Calculated properties

Within TASK, AgBiP2S6 (space group P-1) (on the r2SCAN+rVV10 structure) is found to have a calculated minimum vertical gap between the valence and conduction bands of 2.02 eV. As measured, it has a band gap of 1.7 eV (powder, 295 K, diffuse reflectance).
vaesite (nickel disulfide) was studied in r2SCAN meta-GGA, where its cohesive energy equals 3.95 eV/atom.
Within vdW-DF2, cobalt chromite spinel is found to have a volume per atom of 11.1 Å³/atom. When CoCr2O4 (Fd-3m) is measured, the volume is 10.34 Å³/atom (diffraction).
nickel orthotellurate (space group R3) was studied in rev-vdW-DF2, where its spin magnetic moment of Ni equals 1.47 μB. Experimentally, it has an ordered moment of 2.03 μB (for Ni, neutron powder diffraction).
Within optB86b-vdW, MAX-phase V2GeC is found to have an enthalpy of formation of -0.55 eV/atom.
RbPSe6 (space group Pca21) was studied in BLYP (remark: it relaxed far from the starting structure), where its calculated minimum vertical gap between the valence and conduction bands equals 1.65 eV.
spinel iron chromite was studied in BEEF-vdW, with its ensemble's spread, where its enthalpy of formation equals -1.77 eV/atom. As measured, it has a formation enthalpy of -1446.4 kJ/mol, or -2.1416 eV/atom (spinel, 298 K).
alpha-scandium was studied in optB86b-vdW, where its spin magnetic moment of Sc equals 0.00 μB.